| Compound | Symmetry | Case | experiment | Functional | Remark | Result |
|---|---|---|---|---|---|---|
| tetragonal MnFe6Co | P4/mmm | Pd-on-Co substitution (Pd_Co), 1 in 4 | - | GGA-PBE | - | lattice parameter a 5.707 Å; c 2.840 Å; ⟨d_NN⟩ (dopant site, 8-fold coordination) 2.546 Å; volume change per atom 1.619 % |
| trigonal CsKGeF6 | P3m1 | - | - | LDA | doubtful: it relaxed to a cell whose proportions differ from the given one's by over 8% | calculated VBM–CBM gap 6.1 eV |
| orthorhombic Ni2Pd2Pt2Si3 | Amm2 | - | - | GGA-PBE | - | ρ 10.78 g/cm^3; ⟨d_NN⟩ 2.412 Å; lattice parameter a 3.415 Å; b lattice parameter 11.29 Å; c 6.428 Å; mean Pd–neighbor distance (4 nearest neighbors) 2.508 Å |
| rhombohedral Zr3N2 | R-3c | (0001) surface plane, 5.2 Å film | - | GGA-PBE | - | work function Φ 4.0 eV |
| rhombohedral ordered Hg0.2Zn0.8S | R3m | - | - | SevenNet-0 (machine-learned potential) | without LO-TO splitting | top zone-centre optical mode 304 cm⁻¹ |
| tetragonal KCdSb | P4/nmm | neutral Cd vacancy (V_Cd), 24-atom cell | - | r²SCAN | - | average outward breathing displacement of the defect's nearest neighbours 0.017 Å; greatest distance moved by any host atom 0.130 Å |
| rhombohedral CdZrN2 | R-3m | neutral Cd vacancy (V_Cd), 28-atom cell | - | GGA-PBEsol | - | average outward breathing displacement of the defect's nearest neighbours 0.068 Å; greatest distance moved by any host atom 0.088 Å |
| GaP | - | - | shear modulus 56.5 GPa, Young's modulus 140 GPa, C11 141.2 GPa (zincblende, single crystal, 300 K, n-type, 1-8e16 cm-3), C12 62.03 GPa, C44 70.33 GPa (single crystal, 300 K) | LDA | - | highest phonon frequency at q = 0 for the cell used in the calculation 373.0 cm⁻¹; VRH shear modulus G 56.44 GPa; VRH-averaged elastic modulus E 140.1 GPa; elastic tensor component C11 143.2 GPa; elastic tensor component C12 63.66 GPa; elastic tensor component C44 71.35 GPa |
| α-quartz GeO2 | P3221 | Al-on-Ge substitution (Al_Ge), 11.1% Al | undoped GeO2 (hexagonal, quartz type, P3121): band gap 6.6 eV | LDA | - | calculated widest DOS gap near the Fermi level E_F 2.958 eV; calculated energy gap between occupied and unoccupied states 0.026 eV |
| orthorhombic In3Al4GaAs8 | Amm2 | - | - | HSE03 | - | calculated VBM–CBM gap 1.6 eV |
| monoclinic LuScSi2O7 | C2 | Ca-on-Sc substitution (Ca_Sc), 1 in 4 | - | GGA-PBEsol | doubtful: it includes the strain energy of another functional's geometry | substitution energy 3.8 eV |
| rhombohedral MoSeTe | R3m | 2D slab, 3 layers | - | LDA | - | cleavage energy E_cl 0.3 J/m^2 |
| trigonal HfNbCN | P3m1 | S-on-N substitution (S_N), 1 in 9 | - | GGA-PBE | - | DOS near E_F (about ±0.4 eV) 0.223 states/eV per atom |
| trigonal GeSi2 | P-3m1 | - | - | HSE06@PBE | - | calculated VBM–CBM gap 1.1 eV |
| FeCoNi | P3m1 | - | - | GGA-PBE | - | DOS near E_F (about ±0.2 eV) 0.972 states/eV per atom; average electron speed at the Fermi level 2.665 10⁵ m/s; spin polarization ratio near the Fermi energy -66.87 %; max. atomic spin moment m_s 2.628 Bohr magnetons |
| monoclinic ordered In0.5Al0.5P | Cm | (010) surface plane, 4.0 Å film | In0.5Al0.5P (alloy, F-43m): smallest direct gap 2.69 eV (film, 5 K) | HSE06@PBE | - | calculated VBM–CBM gap 2.9 eV |
| tetragonal LaB2C2 | P4/mbm | - | - | PET-MAD-S 1.6 (machine-learned potential) | - | B_0 136 GPa |
| monoclinic TiSnSe4 | P2/m | - | - | GGA-PBEsol | doubtful: it includes the strain energy of another functional's geometry | enthalpy of formation -0.7 eV atom⁻¹ |
| brookite TiO2 | Pbca | (010) surface plane, 4.6 Å film | bulk TiO2 (brookite, Pbca): band gap 3.2 eV | LDA | - | calculated VBM–CBM gap 3.3 eV |
| trigonal ordered InSe0.5S0.5 | P3m1 | 2D slab, 4 layers | - | PBE+D3(BJ) | - | direction-averaged hole mass m_h (harmonic mean) 2.263 m0 |
| fluorite-type Al2Cu | Fm-3m | Co substituting for Cu, 25% Co | - | GGA-PBEsol | - | DOS near E_F (about ±0.4 eV) 0.386 states/eV per atom |
| monoclinic Na2ZnGeO4 | C2/m | - | - | GGA-PBE | - | electron band mass 0.31 m0 |
| orthorhombic TiSi3O8 | Immm | - | - | GGA-PBE | - | calculated VBM–CBM gap 1.8 eV |
| m-ZrO2 | - | (001) surface plane, 5.3 Å film | bulk ZrO2 (P21/c): band gap 5.5 eV | HSE | doubtful: the cells may differ in a second way, such as a distortion that only some of them made, so their differences needn't come from the stated change | calculated VBM–CBM gap 5.5 eV |